Al6MoO12 (R-3, No. 148), applied [11-20]–[1-100] shear of +1.12% | SCAN (remark: doubtful) | CBM effective mass 6.69 m₀
GaAlO3 (Cm), -0.8% uniaxial strain along [001] | PBEsol | unit-cell parameter a 12.12 Å | unit-cell parameter b 2.980 Å | lattice parameter c 5.675 Å | density 4.824 g/cm^3 | mean distance to the closest neighbouring atom 1.824 Å | shortest Ga nearest-neighbour distance 1.822 Å
RbBe3CoF9 (P-6c2) | r²SCAN | largest local magnetic moment (spin contribution) 2.770 μ_B
MgY2O4 (I4/mmm, No. 139), 8 GPa | r²SCAN | unit-cell parameter a 3.700 Å | lattice parameter c 11.64 Å | density 5.544 g/cm^3 | mean distance to the closest neighbouring atom 2.004 Å | shortest O nearest-neighbour distance 1.850 Å | maximum first-shell bond length around oxygen 2.142 Å
TaSbO5 (P2/m, No. 10), +2.4% biaxial strain parallel to (001) | PBEsol | volume per atom 12.7 A^3/atom
MnP-type NiSi (Pnma), +4.5% shear strain between [010] and [100] | PBEsol | electronic DOS in a window of about ±0.2 eV centered on the Fermi energy 0.265 states/eV per atom | strain energy per atom 10.54 meV per atom | shear stress component 6.317 GPa
SnSSe, 2D sheet | WC (remark: doubtful) | ionization energy 5.63 eV
L10 FePt (P4/mmm) | PBE | electronic DOS in a window of about ±0.2 eV centered on the Fermi energy 0.672 states/eV per atom | average Fermi velocity 5.023 10⁵ m/s | electron spin polarization in an energy window around E_F -41.09 % | largest local magnetic moment (spin contribution) 2.944 μ_B; vs lab value: ordered moment = 2.8 μB (for Fe, by neutron diffraction, on a bulk sample)
GaN, +3% biaxial strain parallel to (0001) | LDA | calculated E_g 1.57 eV; vs lab value: unstrained GaN (wurtzite, P63mc): band gap = 3.4 eV (at Γ)
SiH (P-3m1, No. 164) | r²SCAN+rVV10 | unit-cell parameter a 3.864 Å | lattice parameter c 4.962 Å | density 1.506 g/cm^3 | mean distance to the closest neighbouring atom 1.490 Å; vs lab value: a = 3.83, c = 5.4 Å (diffraction)
Ta (Im-3m, No. 229) | r²SCAN | incompressibility 200 GPa; vs lab value: bulk modulus = 200 GPa
Ta3CP2 (R32, No. 155) | PBEsol | unit-cell parameter a 5.588 Å | lattice parameter c 9.432 Å | density 12.05 g/cm^3 | mean distance to the closest neighbouring atom 2.411 Å